{"compound": "Na₂Se (sodium selenide)", "space_group": "P6₃/mmc", "method": "r2SCAN", "net magnetic moment [μB/atom]": 0.0}
{"compound": "Li₃BO₃ (lithium orthoborate)", "space_group": "P2₁/c", "method": "r2SCAN", "net magnetic moment [μB/atom]": 0.0}
{"compound": "CaBeSi₂Sb₄", "space_group": "I-4", "method": "r2SCAN", "net magnetic moment [μB/atom]": 0.0}
{"compound": "SnF₄ (tin(IV) fluoride)", "space_group": "I4/mmm", "method": "r2SCAN+rVV10", "net magnetic moment [μB/atom]": 0.0}
{"compound": "V₃CP", "space_group": "Cmcm", "method": "PBEsol", "net magnetic moment [μB/atom]": 0.0}
{"compound": "AuGaO₂", "space_group": "P6₃/mmc", "method": "r2SCAN", "net magnetic moment [μB/atom]": 0.0}
{"compound": "ordered Na₀.₈Li₀.₂F", "space_group": "Immm", "method": "r2SCAN", "net magnetic moment [μB/atom]": 0.0}
{"compound": "CoNi", "space_group": "R-3m", "observed": "CoNi (alloy, Fm-3m): saturation moment per atom 1.235 μB (magnetic induction)", "method": "r2SCAN", "net magnetic moment [μB/atom]": 1.3}